Q: What does r2SCAN+rVV10 give for Ag4Sn3Se8 (R-3m)?
A: The volume per atom is 24.5 Å3/atom.

Task: estimate the r2SCAN+rVV10 result for Fr2ZrI6 (Fm-3m).
Answer: volume per atom 44.2 Å3/atom

Task: estimate the r2SCAN+U+rVV10 result for Cl8Fe3 (C2/m).
Answer: volume per atom 25.2 Å3/atom

Task: estimate the r2SCAN+rVV10 result for La3IrNSe (P21/m).
Answer: volume per atom 27.9 Å3/atom

Task: estimate the DFT (r2SCAN) result for HfPd3Zn2 (P-3m1).
Answer: volume per atom 15.4 Å3/atom

Task: estimate the DFT (r2SCAN) result for Ca3PuN4 (C2/m).
Answer: volume per atom 14.6 Å3/atom

Q: What does r2SCAN+U give for FrGdMo2O8 (P-3m1)?
A: The volume per atom is 22.4 Å3/atom.

Q: What does r2SCAN+rVV10 give for Bi3CaIn2 (C2/c)?
A: The volume per atom is 29.1 Å3/atom.

Task: estimate the DFT (r2SCAN) result for ordered Ba0.125Sr0.25Ca0.625 (Pbam).
Answer: volume per atom 49.1 Å3/atom

Task: estimate the DFT (r2SCAN) result for MgPtZn2 (Fm-3m).
Answer: volume per atom 14.8 Å3/atom

Q: What does DFT (r2SCAN) give for Ac2MnSnS6 (P21/c)?
A: The volume per atom is 23.8 Å3/atom.

Q: What does DFT (r2SCAN) give for Co2CrPd9 (P4/mmm)?
A: The volume per atom is 14.4 Å3/atom.

Q: What does DFT (r2SCAN) give for Mn17ScZr (P1)?
A: The volume per atom is 15.5 Å3/atom.

Task: estimate the r2SCAN+rVV10 result for Ag2Sn2Te3 (P21/c).
Answer: volume per atom 28.9 Å3/atom

Task: estimate the DFT (r2SCAN) result for AlCu3Sc2 (P6_3/mmc).
Answer: volume per atom 15.4 Å3/atom

Q: What does DFT (r2SCAN) give for CuGa5Mg4 (I4)?
A: The volume per atom is 19.2 Å3/atom.

Task: estimate the DFT (r2SCAN) result for NTa3Zn2 (P4_132).
Answer: volume per atom 14.0 Å3/atom

Task: estimate the DFT (r2SCAN) result for TlMgGaO4 (R3m).
Answer: volume per atom 12.2 Å3/atom

Task: estimate the r2SCAN+U+rVV10 result for Cl12Cu5Fe (P-1).
Answer: volume per atom 21.1 Å3/atom

Task: estimate the DFT (r2SCAN) result for AlGa3Zn3 (R-3).
Answer: volume per atom 15.9 Å3/atom

Task: estimate the r2SCAN+rVV10 result for Br4NaTl (Cmcm).
Answer: volume per atom 32.6 Å3/atom

Q: What does DFT (r2SCAN) give for Ca2Pd4GeSb3 (P-4m2)?
A: The volume per atom is 21.6 Å3/atom.

Task: estimate the DFT (r2SCAN) result for GeLi2Se4Zr (P2/m).
Answer: volume per atom 21.2 Å3/atom

Q: What does DFT (r2SCAN) give for O12OsSc6 (R-3)?
A: The volume per atom is 11.3 Å3/atom.

Task: estimate the DFT (r2SCAN) result for Ca2CuO6Ru (P2_1/c).
Answer: volume per atom 11.1 Å3/atom

Task: estimate the DFT (r2SCAN) result for cuprous oxide (Cu2O) (I4_1/amd).
Answer: volume per atom 11.6 Å3/atom
As measured, Cu2O (Pn-3m) has a volume of 12.97 Å³/atom (diffraction).

Q: What does r2SCAN+U give for Cu2F5Li (Cmcm)?
A: The volume per atom is 11.9 Å3/atom.

Q: What does DFT (r2SCAN) give for AlCo3Sc2 (R-3m)?
A: The volume per atom is 14.7 Å3/atom.

Q: What does DFT (r2SCAN) give for Sr2AgSi2 (C2/m)?
A: The volume per atom is 26.1 Å3/atom.

Task: estimate the DFT (r2SCAN) result for F6K2LiSn (R-3m).
Answer: volume per atom 16.1 Å3/atom

Task: estimate the DFT (r2SCAN) result for AgCo2Sc6 (Immm).
Answer: volume per atom 19.7 Å3/atom

Q: What does DFT (r2SCAN) give for MgPdPtTi (F-43m)?
A: The volume per atom is 15.6 Å3/atom.